formula & space group & experiment & method & result \\
\hline
BaSrZn$_{2}$O$_{2}$Te$_{2}$ & P3m1 & - & HSE06 & calculated least direct gap 2.96 eV; calculated band gap with spin-orbit coupling 2.68 eV; calculated least direct gap with spin-orbit coupling 2.68 eV \\
GdNiGa$_{4}$ & Cmcm & - & r2SCAN & field gradient Vzz (Gd) 8.60 ×10²¹ V/m²; field gradient's asymmetry (Gd) 0.10; quadrupole coupling size (Gd) 264 MHz; highest NQR line (Gd) 132 MHz; field gradient Vzz (Ni) -1.66 ×10²¹ V/m²; field gradient's asymmetry (Ni) 0.11 \\
Ba$_{2}$NiOsO$_{6}$ & P-3m1 & - & r²SCAN+U & log moment slope with log volume 0.08; hydrostatic bulk modulus 129 GPa \\
C$_{18}$H$_{24}$CuN$_{2}$O$_{12}$ & P-1 & - & r²SCAN+rVV10 & mean Bader basin volume (N) 13.1 Å³; mean Bader basin volume (H) 4.0 Å³; mean Bader basin volume (Cu) 9.5 Å³; mean Bader basin volume (C) 8.9 Å³; mean Bader basin volume (O) 16.9 Å³ \\
Y$_{2}$RuPd & P4/mmm & - & r2SCAN & bulk modulus 107 GPa \\
MgFeGe & Pnma & - & r2SCAN & mean Bader charge (Mg) 1.60 e; mean Bader charge (Fe) -0.04 e; mean Bader charge (Ge) -1.56 e \\
Ti$_{2}$WAu & P4/mmm & - & r2SCAN & volume 16.3 Å³ per atom \\
Sc2PdPtGa4 & Amm2 & - & r2SCAN & unscreened plasma energy of free electrons 4.23 eV; least unscreened plasma energy over polarisations 3.71 eV; lowest plasmon 14.40 eV; sunlight absorbed by an opaque piece 44 %; daylight through a 10 nm film 24 %; width of hyperbolic range 0.00 eV \\
Na$_{2}$Tl$_{2}$B$_{10}$O$_{17}$ & C2/c & volume = 11.89 Å³/atom (diffraction) & r2SCAN & volume 12.0 Å³ per atom \\
C$_{8}$H$_{3}$F$_{2}$MnO$_{5}$ & P2$_{1}$/c & - & r²SCAN+rVV10 & nearest neighbours (H–C) 1.08 Å; nearest neighbours (C–O) 1.14 Å; nearest neighbours (C–C) 1.33 Å; nearest neighbours (C–F) 1.38 Å; nearest neighbours (Mn–C) 1.81 Å \\
Ba$_{2}$AsI & R-3m & - & r²SCAN+rVV10 & field gradient Vzz (Ba) 3.44 ×10²¹ V/m²; field gradient's asymmetry (Ba) 0.00; quadrupole coupling size (Ba) 19.6 MHz; highest NQR line (Ba) 9.81 MHz; field gradient Vzz (As) 3.04 ×10²¹ V/m²; field gradient's asymmetry (As) 0.00 \\
cubic GaV$_{4}$Se$_{8}$ & - & - & r2SCAN & permittivity at 633 nm (ε1) 14; permittivity at 633 nm (ε2) 9.8 \\
Sc4AgAl3 & Pmmm & - & r2SCAN & plasma frequency 3.30 eV; rms Fermi velocity 3.43 ×10⁵ m/s; resistivity times mean free path 17.9 ×10⁻¹⁶ Ω m²; lowest plasma frequency 2.82 eV; highest plasma frequency 3.79 eV; resistivity times mean free path along best axis 15.1 ×10⁻¹⁶ Ω m² \\
C16H15AgN4O3S & No. 2 & - & r²SCAN+rVV10 & distance to the next valence band 0.03 eV \\
Tm6Ni2Sn & Immm & - & r2SCAN & shear modulus 30.4 GPa; Young's modulus 79.1 GPa; Poisson ratio 0.30; density 9.61 g/cm³; hydrostatic bulk modulus 66.2 GPa; universal anisotropy index 0.10 \\
Ca$_{4}$AgAl$_{3}$ & Pmm2 & - & r2SCAN & elastic constant (C44) 29.7 GPa; elastic constant (C55) 21.6 GPa; elastic constant (C66) 34.7 GPa \\
ThRh$_{2}$B$_{2}$C & I4/mmm & - & r2SCAN & elastic constant (C11) 330 GPa; elastic constant (C12) 184 GPa; elastic constant (C13) 174 GPa; elastic constant (C33) 343 GPa; elastic constant (C44) 44.2 GPa; elastic constant (C66) 150 GPa \\
CsCl-type KBr & - & - & r²SCAN+rVV10 & elastic constant (C11) 49.1 GPa; elastic constant (C12) 7.2 GPa; elastic constant (C44) 8.0 GPa \\
Pd$_{4}$GeSi$_{3}$ & Pm & - & r2SCAN & states at the Fermi level per eV per atom of its element (Pd 4d) 0.16; states at the Fermi level per eV per atom of its element (Ge 4s) 0.072; states at the Fermi level per eV per atom of its element (Ge 4p) 0.25; states at the Fermi level per eV per atom of its element (Si 3p) 0.24 \\
MgScS$_{2}$ & R-3m & - & r2SCAN & interband ε2 (3 eV) 0.84; interband ε2 (5 eV) 4.3 \\
KMnScF$_{6}$ & P-31c & - & r²SCAN+U & electrons per atom (filled shells, F 2p) 5.7; band centre from the valence band top (filled shells, F 2p) -3.96 eV \\
Cs1 Hg2 I6 U1 & R-3 & - & HSE06 & sizes of the largest moments within atomic spheres (U) 1.40 μB \\
Ba$_{3}$Au$_{4}$Ga$_{2}$ & C2/m & - & r2SCAN & width of hyperbolic range 0.00 eV; mean interband ε2 from 800 to 2500 nm 34 \\
Y$_{4}$NiTe$_{3}$ & Cmmm & - & r²SCAN+rVV10 & sizes of spin moments (with spin-orbit coupling, Ni) 0.23 μB \\